{"formula": "Hg5S2Se2Te", "sg": "I-4m2", "xc": "DFT-PBEsol", "calculated band gap [eV]": 0.00}
{"formula": "Cr₂ScLaO₆", "sg": "R3", "case": "under 5 GPa", "xc": "DFT-HSE06", "calculated band gap [eV]": 4.54}
{"formula": "ZrHfSi₂O₈", "sg": "I4̄m2", "xc": "TPSS", "calculated band gap [eV]": 4.82}
{"formula": "beta-Si₃N₄", "case": "initially P63/m", "experiment": "Si3N4 (amorphous): band gap 5.0 eV (approximate value)", "xc": "rSCAN", "calculated band gap [eV]": 4.99}
{"formula": "IrMn₃", "sg": "P6₃/mmc", "case": "-2.25% [11̄00] uniaxial strain", "experiment": "unstrained IrMn3 (L12 (AuCu3 type), Pm-3m): band gap 0 eV (metallic, no gap)", "xc": "optB88-vdW", "calculated band gap [eV]": 0.00}
{"formula": "Al₂PAs", "sg": "Cm", "xc": "HSE06@PBE", "calculated band gap [eV]": 2.14}
{"formula": "AlGaO₃", "sg": "R3c", "case": "under 10 GPa", "experiment": "AlGaO3 (alloy, R-3c): band gap 6.45 eV (film, XPS energy-loss onset)", "xc": "DFT-PBEsol", "calculated band gap [eV]": 4.29}
{"formula": "MoNbN₂", "sg": "P3m1", "case": "applied [11̄00]–[0001] shear of +0.75%", "xc": "DFT-PBEsol", "calculated band gap [eV]": 0.00}
{"formula": "Ba2SnS4", "sg": "Ama2", "xc": "DFT-PBE", "calculated band gap [eV]": 2.43}
{"formula": "cubic WNa₂O₄", "xc": "DFT-PBEsol", "calculated band gap [eV]": 4.71}
{"formula": "anatase TiO2", "sg": "I41/amd", "case": "+1% biaxial strain in the (001) plane", "experiment": "unstrained TiO2 (anatase, I41/amd): band gap 3.2 eV (bulk value)", "xc": "DFT (LDA)", "calculated band gap [eV]": 1.95}
{"formula": "TiSiC₂", "sg": "P6₃mc", "xc": "DFT-PBE", "calculated band gap [eV]": 1.00}
{"formula": "GeH₂", "sg": "P2₁2₁2₁", "xc": "GW (G0W0@PBE)", "calculated band gap [eV]": 1.67}
{"formula": "Ba2ZrPbO6", "sg": "P4/mmm", "xc": "HSE06@PBE", "calculated band gap [eV]": 1.29}
{"formula": "Al₃Ga₅Se₈", "sg": "P3m1", "xc": "PBE0@PBE", "calculated band gap [eV]": 2.24}
{"formula": "Al₃In₃Sb₃PAs₂", "sg": "Cm", "case": "under 0.5 GPa", "xc": "DFT-PBEsol", "calculated band gap [eV]": 0.00}
{"formula": "TaAlSn₂O₆", "sg": "P4/mmm", "xc": "HSE06@PBE", "calculated band gap [eV]": 2.22}
{"formula": "C₂Si₃", "sg": "R3̄m", "xc": "DFT (LDA)", "calculated band gap [eV]": 0.00}
{"formula": "Cd5S3Te2", "sg": "I-4m2", "experiment": "CdS0.6Te0.4 (alloy): optical gap 1.54 eV (film, direct allowed transition, Tauc plot)", "xc": "DFT-HSE06", "calculated band gap [eV]": 1.27}
{"formula": "Hf2Zr3VN6", "sg": "C2", "case": "+3% uniaxial strain along [010], other dimensions held", "xc": "DFT-r2SCAN", "calculated band gap [eV]": 0.00}
{"formula": "WN₂", "sg": "Fd3̄m", "case": "+3% [001] uniaxial strain", "xc": "GW (G0W0@PBE)", "calculated band gap [eV]": 0.78}
{"formula": "BiCo₄Zr₄Sb₃", "sg": "P4̄3m", "xc": "DFT-HSE06", "calculated band gap [eV]": 1.47}
{"formula": "LiSbO₂", "sg": "P3m1", "xc": "HSE06@PBE", "calculated band gap [eV]": 1.92}
{"formula": "BaSrNb2O6", "sg": "P4/mmm", "case": "-2.25% biaxial strain in the (001) plane", "xc": "DFT-PBEsol", "calculated band gap [eV]": 0.00}
{"formula": "Co₂Ta", "sg": "I4/mmm", "case": "under 9 GPa", "xc": "DFT-PBEsol", "calculated band gap [eV]": 0.00}
{"formula": "W₂NbS₅Se", "case": "freestanding sheet", "xc": "rSCAN", "calculated band gap [eV]": 0.00}
{"formula": "AgLaSb₂", "sg": "P4/nmm", "case": "under biaxial strain of -2.4% in the (100) plane", "experiment": "unstrained AgLaSb2 (P4/nmm): band gap 0 eV (a metal, no gap)", "xc": "DFT (LDA)", "calculated band gap [eV]": 0.00}
{"formula": "ZrHf₂GeO₈", "sg": "P4̄m2", "xc": "DFT-HSE06", "calculated band gap [eV]": 2.31}
{"formula": "NbTaAs₂", "sg": "Imm2", "case": "under biaxial strain of +2.4% in the (100) plane", "xc": "PBE0", "calculated band gap [eV]": 0.00}
{"formula": "AlAgRuW", "sg": "F4̄3m", "case": "in the unit cell of TaRuAgAl", "xc": "DFT-PBEsol", "calculated band gap [eV]": 0.00}
{"formula": "ScGaLu₂O₆", "sg": "P6̄m2", "xc": "DFT-PBEsol", "calculated band gap [eV]": 2.88}
{"formula": "Sb₂RuFeO₆", "sg": "C2/m", "case": "under 20 GPa", "xc": "DFT-PBE", "calculated band gap [eV]": 0.00}